DFT results

Formula, Space group, System, measured, Theory, Calculated bandgap energy [eV]
Hf2Ge, I4/mcm, +3% uniaxial strain along [100], "unstrained Hf2Ge (I4/mcm): band gap 0 eV (metallic, no gap)", optB88-vdW, 0.00
CuNi2Mo, P4/mmm, fixed MoPt2Cu cell, -, DFT (r2SCAN), 0.00
SnCd2SiP4, I-4, "(110) biaxial strain, ε = -2.4%", -, HISS+SOC, 2.18
InAs, P42/mnm, -, InAs (F-43m): band gap 0.35 eV (298 K), M06-2X, 3.06
Na6O2S, P-31m, -, -, hybrid DFT (HSE06), 2.21
CrYF6, Fm-3m, -, -, DFT (LDA), 1.90
GaBr2I, P-1, at 2 GPa, -, HSE06+D3, 3.62
KLaTl2I6, R3, -, -, hybrid DFT (HSE06), 3.98
AgLiPd6Pt4, I4/mmm, -, -, AM05, 0.00
LaIr2, Fd-3m, on the lattice of NdIr2, "unstrained LaIr2 (Fd-3m): band gap 0 eV (a metal, no gap)", PBEsol+SOC, 0.00
Li2SiS3, Imm2, -, -, hybrid DFT (HSE06), 2.66
InCu4La, F-43m, "(001) biaxial strain, ε = +2%", -, WC, 0.00
wurtzite ZnO, P63mc, -, band gap 3.2 eV (bulk), BEEF-vdW, 0.88
AgZn4Y, F-43m, fixed YPd4Ag cell, -, DFT-PBEsol, 0.00
BiAl2SbTe4, P2/m, at 3 gigapascals, -, hybrid DFT (HSE06), 0.00
Ga3CuAs2Te2, P-4m2, "(110) biaxial strain, ε = +1%", -, HISS, 1.22
TiNi5Al4, P4/mmm, -, -, HISS+SOC, 0.00
Hg3MgS2Se2, R3m, fixed MgCd3S2Se2 cell, -, hybrid DFT (HSE06), 0.47
Ga2In2AsP3, Pm, -, -, hybrid DFT (HSE06), 1.54
TiAl2, Cmmm, -2% biaxial strain in the (100) plane, -, hybrid DFT (HSE06), 0.00
Ti2HfC3, P-3m1, at 5 gigapascals, -, AM05, 0.00
Hf2Mg2AsP3, Pm, -, -, DFT-PBEsol, 0.00
MgSe, R3m, uniaxial [1-100] strain of +2%, "unstrained MgSe (zinc blende, F-43m): band gap 4.05 eV (300 K)", DFT (r2SCAN), 3.27
NbCo2Si2, I4/mmm, "(100) plane strained biaxially by +2.4%, remaining dimensions unchanged", -, hybrid DFT (HSE06), 0.00
AlZnTa4N2, P-6m2, -, -, HSEsol, 0.00
Re4Nb, I4/mmm, -, -, PBEsol+DMFT, 0.00
Si5C3, R3m, uniaxial [0001] strain of +2%, -, DFT-PBEsol, 0.00
AlCa3N3, P4/mmm, uniaxial [001] strain of -1%, -, hybrid DFT (HSE06), 0.00
HfZrAsP, P-6m2, -, -, OFR2, 0.00
PtRbO6I, P312, "(11-20) biaxial strain, ε = -0.8%", -, hybrid DFT (HSE06), 3.86
Zr2C, C2/m, -, -, DFT-PBEsol, 0.00
cassiterite (SnO2), -, "+2.4% strain along [100], no Poisson relaxation", "unstrained SnO2 (P42/mnm): band gap 3.6 eV (300 K, optical)", DSH, 3.83